With r2SCAN meta-GGA, we obtain for AlAuZr in F-43m (remark: without LO-TO splitting) a top optical phonon of 256 cm⁻¹.
Calculations on AgAuSc in I4mm with HSE06 hybrid DFT (remark: without LO-TO splitting) yield a top optical phonon of 219 cm⁻¹.
With r2SCAN meta-GGA, we obtain for PdP2O6 in Pmna (remark: without LO-TO splitting) a top optical phonon of 1200 cm⁻¹.
Calculations on CdAs2 in I4122 (biaxially strained by -3% in the (110) plane) with PET-OMat-S (machine-learned potential) (remark: without LO-TO splitting) yield a top optical phonon of 247 cm⁻¹.
With HSE06 hybrid DFT, we obtain for Al3InN2Sb2 in R3m (remark: without LO-TO splitting) a top optical phonon of 720 cm⁻¹.
With PET-OMAD-S (machine-learned potential), we obtain for Sn2Ag2Ba in I4/mmm (biaxially strained by +1.5% in the (100) plane) (remark: without LO-TO splitting) a top optical phonon of 151 cm⁻¹.
With DFT (PBEsol), we obtain for Ag2SiTe3 in Cmc21 (remark: without LO-TO splitting) a top optical phonon of 360 cm⁻¹.
Calculations on MoZrSe3Te in P3m1 (biaxially strained by +1% in the (0001) plane) with r²SCAN+rVV10 (remark: without LO-TO splitting) yield a top optical phonon of 322 cm⁻¹.
Calculations on HfNiCuIn in F-43m (-1% biaxial strain in the (001) plane) with DFT (PBEsol) (remark: without LO-TO splitting) yield a top optical phonon of 187 cm⁻¹.
With DFT (PBEsol), we obtain for BiSr2Cl in R-3m (remark: without LO-TO splitting) a top optical phonon of 131 cm⁻¹.
With DFT (PBEsol), we obtain for Sn2CuCa3 in P4/mmm (remark: without LO-TO splitting) a top optical phonon of 189 cm⁻¹.
With DFT (PBEsol), we obtain for BeCN2 in I-42d (at 6 GPa) (remark: without LO-TO splitting) a top optical phonon of 2198 cm⁻¹.
Calculations on SbSBr in C2/m (external pressure of 8 GPa) with rVV10 (remark: without LO-TO splitting) yield a top optical phonon of 324 cm⁻¹.
Calculations on Pd7Hg in Fm-3m with GFN1-xTB (tight binding) (remark: without LO-TO splitting) yield a top optical phonon of 201 cm⁻¹.
As measured, CaF2 (Fm-3m) has a highest zone-centre phonon of 320 cm⁻¹ (fluorite, Raman spectroscopy). With AM05, we obtain for cubic CaF2 (remark: without LO-TO splitting) a top optical phonon of 313 cm⁻¹.
Calculations on Be2Si2PAs3 in C2 with PET-OMat-S (machine-learned potential) (remark: without LO-TO splitting) yield a top optical phonon of 567 cm⁻¹.
With HSE06 hybrid DFT, we obtain for MgBaTe2 in R-3m (remark: without LO-TO splitting) a top optical phonon of 203 cm⁻¹.
With r2SCAN meta-GGA, we obtain for SnSc2Se in R-3m (constrained to the Sc2GeSe lattice) (remark: without LO-TO splitting) a top optical phonon of 277 cm⁻¹.
Calculations on In3GaAlSb5 in R3m with DFT (PBEsol) (remark: without LO-TO splitting) yield a top optical phonon of 309 cm⁻¹.
With DFT (PBEsol), we obtain for AgAcPb2Se4 in I4/mmm (remark: without LO-TO splitting) a top optical phonon of 163 cm⁻¹.
With vdW-DF3-opt1, we obtain for InHg2CuSe4 in Cm (remark: without LO-TO splitting) a top optical phonon of 199 cm⁻¹.
With r2SCAN meta-GGA, we obtain for AlAgSiSe4 in I-4 (remark: without LO-TO splitting) a top optical phonon of 415 cm⁻¹.
Calculations on TiSe2 in R-3m with optB88-vdW (remark: without LO-TO splitting) yield a top optical phonon of 283 cm⁻¹.
With r2SCAN meta-GGA, we obtain for PdTe2 in P-3m1 (-2% [11-20] uniaxial strain) (remark: without LO-TO splitting) a top optical phonon of 182 cm⁻¹.
With HSE06+D3(BJ), we obtain for LuBrI2 in P21/m (-1.5% biaxial strain in the (010) plane) (remark: without LO-TO splitting) a top optical phonon of 167 cm⁻¹.
With r2SCAN meta-GGA, we obtain for Zn5V in Cmmm (remark: without LO-TO splitting) a top optical phonon of 269 cm⁻¹.
Calculations on NaK2SbO4 in I-4 with DFT-LDA (remark: without LO-TO splitting) yield a top optical phonon of 685 cm⁻¹.
Calculations on Zr2Hf4Mg3 in P-1 with DFT (PBEsol) (remark: without LO-TO splitting) yield a top optical phonon of 244 cm⁻¹.
With r2SCAN meta-GGA, we obtain for Ag2BaBr8 in I422 (remark: doubtful: it relaxed to a cell whose proportions differ from the given one's by over 8%; without LO-TO splitting) a top optical phonon of 244 cm⁻¹.
With DFT-LDA, we obtain for ZrTe in P4/nmm (+2.4% equibiaxial strain in (001), other strain components zero) (remark: without LO-TO splitting) a top optical phonon of 182 cm⁻¹.
Calculations on CrSbF6 in R-3 (+3% shear strain between [1-100] and [0001]) with PET-OMat-S (machine-learned potential) (remark: without LO-TO splitting) yield a top optical phonon of 541 cm⁻¹.
With DFT (PBEsol), we obtain for Zn2CdMg2Te5 in Imm2 (remark: without LO-TO splitting) a top optical phonon of 292 cm⁻¹.